hexagonal ordered K$_{0.5}$Li$_{0.5}$Te (P6$_3$/mmc), pressurized to 1.5 GPa
functional: PBE
volume: 33 Å3/atom

hexagonal intermetallic Fe$_2$Pb (P6$_3$/mmc)
functional: AM05
remark: doubtful: it includes the strain energy of another functional's geometry
formation energy: 0.6 eV atom⁻¹

orthorhombic tin oxide SnO$_2$ (C222$_1$)
functional: LDA
calculated band gap: 2.1 eV
lab value: SnO2 (phase not stated): band gap 3.5 eV (approximate value, undoped n-type)

cubic vanadium indium nitride V$_3$InN$_4$ (Pm-3m)
functional: PBE
remark: not the ground state
largest atomic spin magnetic moment: 1.065 Bohr magnetons
shear sound speed (polycrystalline): 4.127 km/s
Debye temperature from elastic constants: 633.7 K

trigonal Sn$_2$HgSeTe$_2$ (P-3m1), (0001)-plane biaxial strain: -0.5%
functional: PET-MAD-S 1.6 (machine-learned potential)
ΔE vs. the undeformed cell: 0.294 meV atom⁻¹
mean in-plane stress σ$_∥$ (positive = tensile): -0.328 GPa

GaIn3PSb2As (Pm)
functional: PET-OMat-S (machine-learned potential)
formation energy: -0.2 eV atom⁻¹

cubic iron nickel silicide Fe$_2$NiSi (F-43m)
functional: PBEsol
magnetic moment per atom: 1.1 μ_B/atom
lab value: saturation moment per atom 1.025 μB (inverse Heusler, Hg2CuTi type, SQUID magnetometry)

rhombohedral magnesium copper zinc oxide Mg$_2$CuZnO$_4$ (R3m)
functional: WC
magnetic moment per atom: 0.1 μ_B/atom

orthorhombic ruthenium tungsten oxide RuWO$_5$ (Amm2)
functional: AM05
calculated band gap: 0.0 eV

wurtzite AlN (P63mc), +1.6% biaxial strain in the (10-10) plane, other dimensions held
functional: PBEsol
lowest optical phonon frequency at Γ (imaginary shown as negative): 232.7 1/cm
relative permittivity ε$_r$ (electronic contribution, averaged over directions): 4.632
lab value: unstrained AlN (P63mc): electronic permittivity 4.6

CrB-type CaSi
functional: LDA
near-Fermi-level density of states (DOS, window half-width ≈ 0.2 eV): 0.467 states/eV per atom

trigonal ordered SnS$_{0.5}$Se$_{1.5}$ (P-3m1)
functional: PBE0@PBE
calculated band gap: 1.8 eV

KAu3S2 (C2/m), +0.75% uniaxial strain along [001]
functional: r2SCAN
maximum first-shell bond length around sulfur: 2.340 Å

cubic GeBr$_4$ (P-43m), (001)-plane biaxial strain: +4.5%
functional: HSE06@PBE
calculated band gap: 3.7 eV

In (P6/mmm)
functional: PBEsol
volume: 26 Å3/atom
lab value: In (I4/mmm): volume 25.49 Å³/atom (diffraction)

orthorhombic europium platinum germanide EuPt$_2$Ge (Pnma)
functional: PBE+U
calculated band gap on the k-point mesh, which may exceed the true gap (0 if below 0.1 eV): 0.00 eV

tetragonal calcium strontium hafnium oxide CaSrHf$_2$O$_6$ (P4/mmm), pressurized to 3 GPa
functional: PET-OMat-S (machine-learned potential)
G$_{Hill}$: 93.32 GPa
Hill Young's modulus E$_H$: 238.1 GPa
single-crystal elastic constant C11: 370.1 GPa
single-crystal elastic constant C12: 81.40 GPa
single-crystal elastic constant C13: 79.37 GPa
single-crystal elastic constant C33: 372.3 GPa

In$_4$Te$_2$SeS, freestanding sheet
functional: HSE06
remark: doubtful: differences from other cells or methods may come from unequal k-meshes, smearings or other settings
calculated band gap: 2.4 eV

hexagonal close-packed Ru, (0001)-plane biaxial strain: +1%
functional: optB88-vdW
remark: without LO-TO splitting
highest optical phonon frequency at Γ: 254 1/cm

monoclinic InP$_3$O$_9$ (Cc), (001)-plane biaxial strain: +1.6%
functional: PBE0@PBE
calculated lowest direct bandgap: 6.934 eV

tetragonal ordered Mg$_{0.4}$Zn$_{0.6}$O (I-4m2), under uniaxial strain of +0.75% in the [001] direction
functional: PBEsol
mean transverse strain ε$_{trans}$: -0.320 %

L12 Pt$_3$Cd
functional: PET-OMAD-S (machine-learned potential)
volume: 16 Å3/atom

rhombohedral tin zinc oxide Sn$_3$ZnO$_4$ (R3m)
functional: rev-vdW-DF2
electron band mass: 0.63 m0

cubic GaN, (001)-plane biaxial strain: +1.5%
functional: HSE06@PBE
calculated lowest direct bandgap: 2.556 eV
lab value: unstrained GaN (cubic, F-43m): band gap 3.3 eV